Q: What does r2SCAN+rVV10 give for monoclinic FrAgHfTe₃ [P2₁/m]?
A: The mean Bader basin volume (Fr) is 43.1 Å³, the mean Bader basin volume (Ag) is 21.4 Å³, the mean Bader basin volume (Hf) is 15.1 Å³ and the mean Bader basin volume (Te) is 42.0 Å³.

Q: What does r2SCAN+rVV10 give for monoclinic Rb₂PbNpS₄ [P2/m]?
A: The volume is 28.8 Å³/atom.

Q: What does HSE give for trigonal TlAlGeO₄ [P31c]?
A: The calculated band gap is 5.24 eV.

Task: estimate the r²SCAN result for monoclinic NaLiCeS₃ [P2₁/m].
Answer: electrons per atom (filled shells, Ce 5d) 2.2, electrons per atom (filled shells, Ce 4f) 1.0, band centre from the valence band top (filled shells, Ce 4f) -0.73 eV, electrons per atom (filled shells, S 3p) 4.8 and band centre from the valence band top (filled shells, S 3p) -1.33 eV

Task: estimate the r²SCAN result for hexagonal RbMnH₃ [P6₃/mmc].
Answer: electron mass (in the ab plane) 1.4 m_e and electron mass (along c) 0.72 m_e

Task: estimate the r²SCAN result for orthorhombic Ti₃ZnN [Cmcm].
Answer: mean Bader basin volume (Ti) 11.5 Å³, mean Bader basin volume (Zn) 21.5 Å³ and mean Bader basin volume (N) 11.6 Å³

Q: What does r²SCAN give for orthorhombic Sc₈Ru₂Ga [Imm2] (remark: metallic, and in good metals electrons carry most of the heat)?
A: The bulk over shear modulus is 2.98, the longitudinal sound speed is 5.14 km/s, the transverse sound speed is 2.47 km/s, the mean sound speed is 2.78 km/s, the Debye temperature is 302 K and the minimum lattice thermal conductivity is 0.75 W/(m K).

Q: What does HSE give for monoclinic Fe₃O₂(BO₃) [P2/m]?
A: The sizes of the largest moments within atomic spheres (Fe) is 4.06 μB.
When Fe3O2(BO3) (low-temperature charge-ordered ludwigite, doubled c, Pnma) is measured, the ordered moment is 4 μB (for Fe, 10 K, neutron powder diffraction).

Task: estimate the r2SCAN+U result for trigonal TlCeMgCl₆ [P-31c].
Answer: magnetisation 0.041 T

Task: estimate the r²SCAN result for trigonal Sc₂ZrRu₃ [P-3m1].
Answer: resistivity times mean free path along worst axis 10.6 ×10⁻¹⁶ Ω m²

Q: What does r²SCAN give for LaCm3O4Cl4 [Amm2]?
A: The electron density of states mass is 1.6 m_e, the effective density of conduction states at 300 K is 5.1e+19 per cm³, the distance to the next conduction band of its spin is 0.14 eV, the hole mass is 8.8 m_e, the hole density of states mass is 8.2 m_e and the effective density of valence states at 300 K is 5.9e+20 per cm³.

Q: What does r²SCAN give for cubic LiPd₂Pb [Fm-3m]?
A: The volume is 16.6 Å³/atom.
Measurements on it find a volume of 16.26 Å³/atom (diffraction).